Compound	Symmetry	System	Method	Volume [Å³/atom]	experiment
zincblende GaN	No. 216	-2.4% isotropic strain within the (001) plane	GFN1-xTB (tight binding)	12.6	unstrained GaN (P63mc): volume = 11.52 Å³/atom (diffraction)
Ni₃WO₆	No. 146	-	PBE+U	10.7	-
GeS2	Pa-3	-	GGA-PBEsol	17.6	GeS2 (I-42d): volume = 22.88 Å³/atom (diffraction)
hcp Ta	-	-	MACE-MPA-0 (machine-learned potential)	18.6	Ta (P-421m): volume = 18.41 Å³/atom (diffraction)
BaAl₂TiO₆	No. 123	-	rigid-ion Morse (force field)	10.7	-
CuNi3Zn4	I4/mmm	+1.6% biaxial strain in the (001) plane	PET-OMat-S (machine-learned potential)	12.3	-
HfTiC2	Pmmn	-	GGA-PBEsol	11.1	-
AuTe₂I	No. 51	-1.2% isotropic strain within the (001) plane	PET-OMat-S (machine-learned potential)	31.8	unstrained AuTe2I (Pmma): volume = 30.24 Å³/atom (diffraction)
WMoO6	Cmm2	+1.5% uniaxial strain along [010]	GGA-PBE	14.5	-
Pd₈PI	No. 81	-1% strain applied along the [110] axis	PET-MAD-S 1.6 (machine-learned potential)	16.3	-
Sc₄CdSnC₂	No. 187	-	SevenNet-l3i5 (machine-learned potential)	18.5	-
Fe₄O₃F₅	No. 38	-2.25% strain applied along the [010] axis	GGA-PBE	11.3	-